{"formula": "Sr2In2O5", "sg": "C2/m", "case": "Sn on In's site", "xc": "HSE06 hybrid DFT", "(+/0) donor level above the valence band [eV]": 3.01, "donor ionization energy (+/0) [eV]": 0.02}
{"formula": "ordered SrTe0.2Se0.8 (110) surface", "sg": "I4/m", "case": "SrTe termination above SrSe, from the bulk band edges", "xc": "HSE06 hybrid DFT", "electron affinity (EA) [eV]": 2.62}
{"formula": "Mg5CdS6 (10-1) surface", "sg": "C2/m", "case": "Mg5CdS6 termination above Mg5CdS6", "xc": "r2SCAN meta-GGA", "depth of empty surface states below the conduction band minimum [eV]": 0.20, "isotropic surface stress f (tensile positive) [N/m]": 1.7}
{"formula": "YSc2Zn (011) surface", "sg": "Immm", "case": "a half-occupied layer of Y termination above Sc", "xc": "r2SCAN meta-GGA", "workfunction [eV]": 3.20}
{"formula": "Zr3Fe (20-1) surface", "sg": "C2/m", "case": "Zr termination above ZrFe", "xc": "r2SCAN meta-GGA", "surface energy γ [J m-2]": 1.79}
{"formula": "α-gallium(III) nitride", "case": "Sc(Ga)–S(N) pair", "xc": "HSE06 hybrid DFT", "binding energy (energy released on pairing) for p-type limit, EF = Ev [eV]": 0.02, "binding energy (energy released on pairing) for EF = Ev + Eg/2 [eV]": 0.02, "binding energy (energy released on pairing) for n-type limit, EF = Ec [eV]": 0.02, "binding energy (energy released on pairing) for neutral defects [eV]": 0.02}
{"formula": "ordered Hf0.75Zr0.25O2", "sg": "I-42m", "case": "Hf(i) center", "xc": "r2SCAN with HSE06 band edges", "remark": "further charges may be stable", "(4+/2+) transition level above the valence band [eV]": 4.00, "(4+/2+) transition level below the conduction band [eV]": 2.15, "(2+/+) double donor level above the valence band [eV]": 4.58, "(2+/+) double donor level below the conduction band [eV]": 1.57, "(+/0) donor level above the valence band [eV]": 4.61, "donor ionization energy (+/0) [eV]": 1.54}
{"formula": "cubic Laves phase YPt2 (111) surface", "case": "a half-occupied layer of Pt termination above Y", "xc": "r2SCAN meta-GGA", "displacement of surface platinum atoms away from the middle of the slab [Å]": -0.06}
{"formula": "fergusonite LaNbO4", "sg": "C2/c", "case": "Nb vacancy", "xc": "HSE06 hybrid DFT", "(3+/2+) triple donor level above the valence band [eV]": 0.03, "(3+/2+) triple donor level below the conduction band [eV]": 5.34, "acceptor ionization energy (0/-) [eV]": 2.22, "(0/-) acceptor level below the conduction band [eV]": 3.15, "(-/5-) transition level above the valence band [eV]": 2.51, "(-/5-) transition level below the conduction band [eV]": 2.86}
{"formula": "Ru4Al13", "sg": "C2/m", "case": "(010) surface, ending in 2 Ru over half a plane of Al, 2 Al, 8 Al and Ru8Al17", "xc": "r2SCAN meta-GGA", "isotropic surface stress f (tensile positive) [N/m]": 1.5}
{"formula": "Hg2P2O7·2H2O", "sg": "P-1", "case": "Hg(i) center, chemical potential limit: equilibrium with host decomposition phases", "xc": "r2SCAN with HSE06 band edges", "remark": "further charges may be stable", "ΔHf (EF = E_VBM + Eg/2) [eV]": 1.58}
{"formula": "C2H4CdN8O2", "sg": "P-1", "case": "O vacancy, site 2i at 0.15 0.42 0.7", "xc": "DD-RSH-CAM", "(2+/0) transition level above the valence band [eV]": 2.72, "(2+/0) transition level below the conduction band [eV]": 3.81}
{"formula": "yttrium(III) bromide", "sg": "R-3", "xc": "r2SCAN+rVV10", "strain ε of the layer when freed from the bulk [%]": 0.4, "bulk interlayer spacing [Å]": 6.33, "closest atomic contact between neighboring layers [Å]": 3.91}
{"formula": "lithium hexafluoroniobate (2-1-16) surface", "sg": "R-3", "case": "a half-occupied layer of F termination above F, 2 F, LiNb, a half-occupied layer of F and F, from the bulk band edges", "xc": "r2SCAN meta-GGA", "electron affinity (EA) [eV]": 4.76}
{"formula": "C15 Laves phase BaPd2 (110) surface", "case": "a half-occupied layer of Pd termination above BaPd", "xc": "r2SCAN meta-GGA", "isotropic surface stress f (tensile positive) [N/m]": 0.8}
{"formula": "monoclinic gallium(II) telluride", "sg": "C2/m", "case": "Sb(Te) center, crystallographic site 4i, (x, y, z) = (0.34, 0, 0.32)", "xc": "r2SCAN+rVV10 with HSE06 band edges", "N_unpaired (q = 0)": 1, "N_unpaired (q = -1)": 0.00}
{"formula": "full-Heusler Ru2TiSn (111) surface", "case": "a half-occupied layer of Ti termination above Ru, from the bulk band edges", "xc": "HSE06 hybrid DFT", "ionization energy [eV]": 2.93}
{"formula": "cadmium(II) sulfide (10-10) surface", "sg": "P63mc", "case": "CdS termination above Cd2S2", "xc": "r2SCAN+rVV10", "displacement of surface cadmium atoms away from the middle of the slab [Å]": -0.65, "displacement of surface sulfur atoms away from the middle of the slab [Å]": 0.19}
{"formula": "nickel pyrovanadate (100) surface", "sg": "P21/c", "case": "O termination above O, from the bulk band edges", "xc": "HSE06 hybrid DFT", "electron affinity (EA) [eV]": 5.32}
{"formula": "AgCd2GaSe4", "sg": "I-42m", "case": "Ga vacancy", "xc": "r2SCAN+rVV10 with HSE06 band edges", "remark": "further charges may be stable", "full width at half maximum of the emission band at 300 K for hole capture at charge -1 [eV]": 0.35}
{"formula": "Gd2Mo3O12", "sg": "P-421m", "xc": "r2SCAN meta-GGA", "volume per atom [Å3/atom]": 17.4, "experiment": "Gd2Mo3O12 (C2/c): volume 13.74 Å³/atom (300 K, diffraction)"}
{"formula": "Zn3Mo2O9", "sg": "P21/m", "case": "interstitial O, in the growth that favours it most", "xc": "r2SCAN with HSE06 band edges", "E_f(q = 0, EF = E_VBM) [eV]": 2.53, "E_f(q = -1, EF = E_VBM) [eV]": 4.61, "E_f(q = -2, EF = E_VBM) [eV]": 6.86}
{"formula": "BaNbSbO6", "sg": "P-31c", "case": "F on O's site, in the growth that favours it most", "xc": "r2SCAN with HSE06 band edges", "ΔHf (EF = E_VBM + Eg/2) [eV]": -0.30}
{"formula": "Magnéli phase Ti9O17 (001) surface", "case": "O termination above Ti2O", "xc": "r2SCAN+U", "average surface formation energy [J m-2]": 1.29, "average tensile surface stress (τ11 + τ22)/2 [N/m]": 1.7}